According to PET-OMat-S (machine-learned potential), Co2Cu3 in R-3m, No. 166 has a shear modulus (VRH average) of 64.72 GPa, a VRH Young's modulus of 171.2 GPa, a C11 of 280.1 GPa, a C12 of 118.7 GPa, a C13 of 92.76 GPa and a C33 of 283.3 GPa. At the HSE06 level, FePdNi in C2/m, No. 12 (remark: doubtful: it relaxed to a cell whose proportions differ from the given one's by over 8%) shows a computed band gap of 0.0 eV. According to PBEsol, UHg2 in P6/mmm, No. 191 (+3.6% (0001) biaxial strain) has a computed band gap of 0.0 eV. At the HSE06 level, HfNi3Si4 in Pm, No. 6 shows a computed band gap of 0.0 eV. At the PBEsol level, HfZr2N in Cmc21, No. 36 (-4.5% (010) biaxial strain) shows an electronic DOS in a window of about ±0.2 eV centered on the Fermi energy of 0.661 states/eV per atom, a ΔE vs. the undeformed cell of 63.73 meV per atom and a mean in-plane stress (negative in compression) of -13.70 GPa. At the HSE06+D3(BJ) level, Bi2Se2Te in R3m shows a computed direct gap Eg,dir of 0.492 eV and an E − E(Pm) of -32.33 meV per atom. In the lab, Bi2Se2Te (alloy, R-3m) shows a band gap of 0.25 eV (ARPES at 10-80 K). According to HSE06, Ti4TaC5 in I4/m, No. 87 (at p = 5 GPa) has an electronic DOS in a window of about ±0.2 eV centered on the Fermi energy of 0.152 states/eV per atom. According to r2SCAN, LaCrCl2F4 in I4/mmm, No. 139 (AFM, alternating (101) planes) has a maximum local spin moment of 2.539 μB and a total energy with respect to the ferromagnetically initialized calculation of -1.24 meV per Cr atom. At the MVS level, YRh2GaSi in P4/nmm, No. 129 shows an electronic DOS in a window of about ±0.2 eV centered on the Fermi energy of 0.598 states/eV per atom. At the PBEsol level, Hf2Pt2Co2ZnGa in P-4m2, No. 115 shows a magnetization M of 0.3 μB/atom. According to r2SCAN, La2Ru3CoZn4 in P-4m2, No. 115 has an electronic DOS in a window of about ±0.2 eV centered on the Fermi energy of 0.865 states/eV per atom and a maximum local spin moment of 1.697 μB. According to PBEsol+SOC, UMn2Ge2 in I4/mmm, No. 139 (remark: doubtful: the run may have ended in a false, metastable or unconverged electronic or spin state) has a maximum absolute m_orb over all atomic sites of 2.211 μB. At the PBEsol level, Cs2BaCd2S4 in C2/m, No. 12 shows an atomic volume of 31 A^3/atom. At the SCAN level, Cs2CoF6 (caesium hexafluorocobaltate(IV)) in Fm-3m, No. 225 shows a maximum local spin moment of 3.453 μB. According to PBEsol, GaO (gallium(II) oxide) in P41212, No. 92 has a conduction-band effective mass of 0.76 m_0. According to PET-OMat-S (machine-learned potential), ZrCr3Al2C2 in P3m1 has a shear modulus (VRH average) of 96.41 GPa, a VRH Young's modulus of 233.8 GPa, a C11 of 241.5 GPa, a C12 of 53.40 GPa, a C13 of 94.56 GPa and a C33 of 260.9 GPa.